{"formula": "B8 BaO", "xc": "r2SCAN+SOC", "V/N [Å³/atom]": 21}
{"formula": "RuCoNi2Si8", "sg": "P4/mmm, No. 123", "xc": "BLYP", "formation energy from the elements [eV/atom]": -0.2}
{"formula": "TlS3Cl", "sg": "R3m", "xc": "PBEsol", "remark": "doubtful", "electron effective mass [m₀]": 3.76}
{"formula": "K2PbGeBr6", "sg": "R3, No. 146", "case": "at 3 GPa", "xc": "PBEsol", "static k value": 23}
{"formula": "Sn5Se3Te2", "sg": "C2/m, No. 12", "case": "on the lattice of Pb5Se3Te2", "xc": "HISS+SOC", "theoretical Eg (direct) [eV]": 0.252}
{"formula": "Sn5S2Te3", "sg": "Cm, No. 8", "case": "-2% biaxial strain in the (001) plane", "xc": "SevenNet-0 (machine-learned potential)", "remark": "doubtful: it relaxed to a cell whose proportions differ from the given one's by over 8%", "V/N [Å³/atom]": 30}
{"formula": "TaZr2S5Se", "sg": "P3m1, No. 156", "xc": "BEEF-vdW", "V/N [Å³/atom]": 24}
{"formula": "Pb8S3SeTe4", "sg": "R-3m", "xc": "HSE06", "remark": "doubtful: it includes the strain energy of another functional's geometry", "formation energy from the elements [eV/atom]": -0.5}
{"formula": "TiS", "sg": "P-6m2, No. 187", "case": "+0.75% shear strain between [1-100] and [0001]", "xc": "MACE-MPA-0 (machine-learned potential)", "min. optical phonon freq. at Γ (imag. as negative) [cm^-1]": 280.4}
{"formula": "RuPtAl2", "sg": "P4/mmm, No. 123", "xc": "AM05+SOC", "V/N [Å³/atom]": 13}
{"formula": "SrSbAs2", "sg": "C2/m, No. 12", "xc": "HISS", "energy of mixing ΔE_mix (reference states: SrSb3 and SrAs3, both in space group C2/m) [meV/atom]": 18.02}
{"formula": "Ta2VMoGa2", "sg": "P-4m2", "xc": "r²SCAN", "theoretical energy gap [eV]": 0.0}
{"formula": "K2CoF2Br2", "sg": "C2/m, No. 12", "case": "+2% biaxial strain in the (001) plane", "xc": "PBEsol+SOC", "highest spin magnetic moment among all atomic sites [Bohr magnetons]": 2.542, "magnitude of the largest atomic orbital magnetic moment [Bohr magnetons]": 0.192}
{"formula": "Zr2PtPd", "sg": "Cmmm, No. 65", "case": "on the lattice of Ti2PtPd", "xc": "HSE06", "theoretical energy gap [eV]": 0.0}
{"formula": "CaTiSb2", "sg": "R3m, No. 160", "xc": "MACE-MPA-0 (machine-learned potential)", "V/N [Å³/atom]": 27}
{"formula": "B1 TiC", "xc": "HISS", "remark": "without LO-TO splitting", "maximum zone-center phonon frequency (no LO-TO splitting) [cm^-1]": 527}
{"formula": "LaMnCoP2", "sg": "I-4m2, No. 119", "xc": "r²SCAN", "electronic density of states near the Fermi level (within about 0.2 eV) [states/eV per atom]": 0.693, "shear modulus (VRH average) [GPa]": 78.65, "modulus of elasticity (Hill average) [GPa]": 196.0, "elastic stiffness c11 [GPa]": 288.0, "elastic stiffness c12 [GPa]": 74.79, "elastic stiffness c13 [GPa]": 89.76}
{"formula": "scheelite-type ScVO4", "xc": "PET-OMAD-S (machine-learned potential)", "shear modulus (VRH average) [GPa]": 46.86, "modulus of elasticity (Hill average) [GPa]": 128.6, "elastic stiffness c11 [GPa]": 294.2, "elastic stiffness c12 [GPa]": 139.7, "elastic stiffness c13 [GPa]": 107.1, "elastic stiffness c33 [GPa]": 234.4}
{"formula": "Co2NiGe2", "sg": "R3m, No. 160", "case": "at 8 GPa", "xc": "r²SCAN", "min. optical phonon freq. at Γ (imag. as negative) [cm^-1]": 144.9}
{"formula": "TaRuZnNi", "sg": "Pmmm", "xc": "HISS", "electronic density of states near the Fermi level (within about 0.2 eV) [states/eV per atom]": 0.387, "Fermi-surface average of vF [10⁵ m/s]": 4.210}
{"formula": "CsIO3", "sg": "Pmn21, No. 31", "xc": "HSE06", "theoretical Eg (direct) [eV]": 3.808, "median optical transition energy E_med [eV]": 8.926, "measured": "CsIO3 (R3m): band gap 4.2 eV (powder)"}
{"formula": "Sr2MnO2Cl2", "sg": "I4/mmm", "case": "-0.8% uniaxial strain along [001]", "xc": "HSE06", "magnetic moment per atom [Bohr magnetons per atom]": 0.7}
{"formula": "B2S2Te9", "sg": "C2", "xc": "PBEsol", "theoretical energy gap [eV]": 0.0}
{"formula": "MgHgS2", "sg": "R-3m, No. 166", "xc": "SG4", "remark": "without LO-TO splitting", "maximum zone-center phonon frequency (no LO-TO splitting) [cm^-1]": 383}
{"formula": "CdZn6Se7", "sg": "R3m", "xc": "r²SCAN", "V/N [Å³/atom]": 24}
{"formula": "CaN2Cl2", "sg": "C2/m", "xc": "HSE06+D3", "theoretical Eg (direct) [eV]": 7.392}
{"formula": "V4Pd", "sg": "I4/mmm, No. 139", "xc": "RPA@r2SCAN", "formation energy from the elements [eV/atom]": -0.1}
{"formula": "HfTiCo2W2", "sg": "Imm2, No. 44", "xc": "PET-OMat-S (machine-learned potential)", "V/N [Å³/atom]": 15}
{"formula": "RuPt4", "sg": "I4/m", "xc": "PBEsol", "formation energy from the elements [eV/atom]": 0.0}
{"formula": "Hg2Mg2Se3Te", "sg": "P-4m2, No. 115", "xc": "MS1", "electron effective mass [m₀]": 0.08}
{"formula": "Hg7S5SeTe", "sg": "R3m, No. 160", "xc": "r²SCAN", "remark": "doubtful", "electronic density of states near the Fermi level (within about 0.4 eV) [states/eV per atom]": 0.335}
{"formula": "InGa2AlP4", "sg": "P-42m, No. 111", "case": "+1% biaxial strain in the (001) plane, other dimensions held", "xc": "r²SCAN", "ΔE vs. the undeformed cell [meV/atom]": 2.383, "direction-averaged in-plane stress σip (positive for tension) [GPa]": 1.813}